Computed values

r²SCAN+rVV10 predicts that RbGaAl2Cl8 (R-3) has an electron density of states mass of 0.73 m_e, an effective density of conduction states at 300 K of 1.6e+19 per cm³, a distance to the next conduction band of 0.42 eV, a hole mass of 6.6 m_e, a hole density of states mass of 14 m_e and an effective density of valence states at 300 K of 1.3e+21 per cm³. r²SCAN gives Pd6FeCr (P4/mmm, #123) a field gradient Vzz (Cr) of -0.38 ×10²¹ V/m², a field gradient's asymmetry (Cr) of 0.00, a quadrupole coupling size (Cr) of 1.39 MHz, a highest NQR line (Cr) of 0.696 MHz, a field gradient Vzz (Fe) of -0.82 ×10²¹ V/m² and a field gradient's asymmetry (Fe) of 0.00. r²SCAN predicts that LiTlTiF6 (P312) has a bulk modulus of 31 GPa. r²SCAN+rVV10 predicts that NpRhRbS3 (P21/m, #11) has a net moment of 0.00 μB per atom. r²SCAN shifted to the HSE06 gap gives YN (yttrium mononitride) (P63/mmc, #194) a refractive index at long wavelengths of 2.43, an electronic permittivity of 5.92, a refractive index at 589 nm of 2.73, a birefringence at long wavelengths of 0.132, a birefringence at 589 nm of 0.573 and an onset of direct absorption at 1 per μm of 1.99 eV. r²SCAN+rVV10 predicts that C16H20Cl2CuN8O6 (P-1) has a distance to the next valence band of its spin of 0.69 eV and a distance to the valence top of the other spin of 0.14 eV. r²SCAN predicts that Ca2Mg3Pt2In (Cm) has a resistivity times mean free path along worst axis of 29.7 ×10⁻¹⁶ Ω m². r²SCAN gives ZnV2C (R3m, #160) a nearest neighbours (V–C) of 2.00 Å and a nearest neighbours (V–Zn) of 2.73 Å. r²SCAN gives MnMg3S4 (P2/c, #13) a net moment of 0.00 μB per atom. r²SCAN predicts that Cu2GeS3 (Cmc21) has an elastic constant (C11) of 138 GPa, an elastic constant (C12) of 59.7 GPa, an elastic constant (C13) of 44.6 GPa, an elastic constant (C22) of 134 GPa, an elastic constant (C23) of 45.4 GPa and an elastic constant (C33) of 162 GPa. r²SCAN gives Sr2MgReN4 (P21/m) a plasma frequency of 0.29 eV, a rms Fermi velocity of 0.80 ×10⁵ m/s, a resistivity times mean free path of 492 ×10⁻¹⁶ Ω m², a lowest plasma frequency of 0.28 eV, a highest plasma frequency of 0.31 eV and a resistivity times mean free path along best axis of 449 ×10⁻¹⁶ Ω m². r²SCAN gives TiAgS2 (R-3m, #166) a wavelength (dip in reflectance) of 440 nm and a reflectance (dip in reflectance) of 22 %. r²SCAN predicts that GaCo2BiS6 (P21/m, #11) has a bulk over shear modulus of 1.62, a longitudinal sound speed of 4.64 km/s, a transverse sound speed of 2.70 km/s, a mean sound speed of 2.99 km/s, a Debye temperature of 336 K and a minimum lattice thermal conductivity of 0.79 W/(m K). r²SCAN predicts that PtPd2Ni (P4mm, #99) has a calculated band gap of 0.00 eV. r²SCAN gives ScCa4S5 (I4/mmm, #139) a states at the Fermi level per eV per atom of its element (Ca 3d) of 0.12, a states at the Fermi level per eV per atom of its element (Sc 3d) of 1.27 and a states at the Fermi level per eV per atom of its element (S 3p) of 0.025. Experiment gives GaCuTeSe (I-42d) a band gap of 1.5 eV (film, optical transmittance and reflectance). HSE predicts that GaCuTeSe (R3m, #160) has a calculated band gap of 0.00 eV.